Calculated properties

* Sr2Au4InGe3 (space group No. 115): DFT-r2SCAN modulus of elasticity in shear 26.4 GPa, E-modulus 71.2 GPa, lateral contraction ratio ν 0.35, ρ_calc 9.68 g/cc, bulk modulus B 76.6 GPa, Ranganathan–Ostoja-Starzewski anisotropy index 0.29
* MgO (space group P63mc): DFT-r2SCAN modulus of elasticity in shear 52.2 GPa, E-modulus 138 GPa, lateral contraction ratio ν 0.32, ρ_calc 2.82 g/cc, bulk modulus B 125 GPa, Ranganathan–Ostoja-Starzewski anisotropy index 0.09; vs measured: MgO (Fm-3m): Poisson's ratio 0.185 (isotropic average of measured elastic constants); MgO (NaCl type, Fm-3m): Young's modulus 310 GPa (polycrystal); MgO (halite, Fm-3m): bulk modulus 162 GPa; MgO (periclase, Fm-3m): shear modulus 130.3 GPa (298 K, isotropic average), density 3.58 g/cm³ (298 K)
* Ba3MgW2O9 (space group No. 5): r2SCAN+U modulus of elasticity in shear 77.2 GPa, E-modulus 196 GPa, lateral contraction ratio ν 0.27, ρ_calc 7.76 g/cc, bulk modulus B 141 GPa, Ranganathan–Ostoja-Starzewski anisotropy index 0.06
* quartz-type BAsO4: DFT-r2SCAN modulus of elasticity in shear 65.7 GPa, E-modulus 157 GPa, lateral contraction ratio ν 0.20, ρ_calc 4.00 g/cc, bulk modulus B 85.3 GPa, Ranganathan–Ostoja-Starzewski anisotropy index 0.37; vs measured: density 4.004 g/cm³ (high-pressure trigonal, quartz type, calculated from X-ray cell); BAsO4 (I-4): bulk modulus 49 GPa (powder, high-pressure X-ray diffraction)